{"formula": "HfZrSi2O8", "sg": "P2", "xc": "DFT-r2SCAN", "cell volume per atom [Å³ per atom]": 11.1}
{"formula": "MnFe2O4 (manganese ferrite)", "sg": "F-43m", "xc": "PET-OMat-S (machine-learned potential)", "cell volume per atom [Å³ per atom]": 11.7, "measured": "MnFe2O4 (Fd-3m): volume = 10.96 Å³/atom (diffraction)"}
{"formula": "V2S3Se", "sg": "P-6m2", "case": "+3% equibiaxial strain in (0001)", "xc": "PBE+D3(BJ)", "unit-cell parameter a [angstrom]": 3.276, "c-axis lattice parameter [angstrom]": 23.10, "theoretical density [g/cc]": 4.286, "mean nearest-neighbour (NN) spacing [angstrom]": 2.405, "shortest S nearest-neighbour distance [angstrom]": 2.380, "maximum first-shell bond length around sulfur [angstrom]": 2.383}
{"formula": "BiVSe4", "sg": "P-6m2", "case": "sheared by +4.5% between the [11-20] and [0001] axes", "xc": "PBE+D3(BJ)", "N(E) within ~0.2 eV of EF [states/eV per atom]": 0.535, "spin polarisation of the electronic states near the Fermi level [%]": -9.67, "max. atomic spin moment ms [μB]": 0.985, "strain energy [meV per atom]": -0.071, "shear stress [GPa]": -0.047}
{"formula": "Cs2Sn2Cl3Br3", "sg": "P-4m2", "case": "+3.6% axial strain in the [100] direction", "xc": "MACE-MPA-0+D3(BJ) (machine-learned potential)", "strain energy [meV per atom]": 6.503, "longitudinal stress in uniaxial tension (+) or compression (−) [GPa]": 1.493}
{"formula": "InGa2P3", "sg": "P3m1", "case": "-1.2% equibiaxial strain in (11-20)", "xc": "HSE06@PBE", "calculated band gap [eV]": 1.60}
{"formula": "PtSeTe", "sg": "P3m1", "xc": "r2SCAN+rVV10", "N(E) within ~0.2 eV of EF [states/eV per atom]": 0.287, "Fermi-surface average of vF [10⁵ m/s]": 4.887}
{"formula": "Ti", "sg": "Im-3m", "xc": "MEAM (force field)", "cell volume per atom [Å³ per atom]": 17.4, "measured": "volume = 17.68 Å³/atom (298 K, diffraction)"}
{"formula": "WMoBi2I2", "sg": "P-6m2", "xc": "SevenNet-0 (machine-learned potential)", "remark": "doubtful: it includes the strain energy of another functional's geometry", "E_f [eV atom⁻¹]": 0.43}
{"formula": "Cs2RbBr3", "sg": "I4/mmm", "xc": "PBE+D3(BJ)", "calculated band gap [eV]": 4.21}
{"formula": "rutile VO2", "sg": "P42/mnm", "case": "+2.4% biaxial strain in the (110) plane", "xc": "PET-OMat-S (machine-learned potential)", "remark": "doubtful: it relaxed to a cell whose proportions differ from the given one's by over 8%", "strain energy [meV per atom]": 18.52, "average in-plane normal stress (+ tensile, − compressive) [GPa]": 11.46}
{"formula": "Ta3Si5Ge8", "sg": "Pmm2", "xc": "DFT-PBE", "calculated band gap [eV]": 0.00}
{"formula": "TaMo2ReS8", "sg": "Pmm2", "xc": "PBE+D3(BJ)", "electron effective mass m* [m_e]": 0.62}
{"formula": "Ag2MnV3O10", "sg": "Pm", "xc": "PBE+U", "E_f [eV atom⁻¹]": -1.83}
{"formula": "In5GaAlN7", "sg": "R3m", "case": "-2.4% equibiaxial strain in (0001)", "xc": "DFT-PBE", "out-of-plane strain ε⊥ for the (0001) orientation [%]": 1.370}
{"formula": "β-gallium selenide", "sg": "P6_3/mmc", "case": "-2.25% equibiaxial strain in (0001)", "xc": "DFT (LDA)", "remark": "without LO-TO splitting", "ω_max(Γ) [cm^-1]": 321, "measured": "unstrained GaSe (hexagonal layered (beta), P63/mmc): highest zone-centre phonon = 306.4 cm⁻¹ (single crystal, Raman scattering)"}